Formula; Symmetry; Functional; Atomic volume [Å³/atom]; experimental value
CsLiAc2Se4; Cmcm; r2SCAN+rVV10; 33.3; -
ErFe4Ge2; Pnnm, orthorhombic; r²SCAN; 14.8; -
TlAg2InSe4; I-4; r2SCAN+rVV10; 28.2; -
Ag8Te3Se; P1, triclinic; r²SCAN; 23.4; -
LaAl3Ge2; P6_3/mmc, hexagonal; r²SCAN; 20.1; -
BaAg2In3; C2/m, monoclinic; r²SCAN; 26.3; -
K2AgCuF6; Fm-3m, cubic; r²SCAN; 14.7; -
Mn (manganese); Im-3m, cubic; r²SCAN; 14.9; Mn (I-43m): volume = 12.21 Å³/atom (298 K, diffraction)
Ni10GeB3; Fm-3m, cubic; r²SCAN; 9.8; -
Gd4SiCl6; Pbam, orthorhombic; r2SCAN+rVV10; 30.9; -
Cs3(HSeO4)(SeO4); P21/m; r²SCAN; 19.5; volume = 18.91 Å³/atom (diffraction)
HoCuAs2; P4/nmm, tetragonal; r²SCAN; 18.4; volume = 18.34 Å³/atom (diffraction)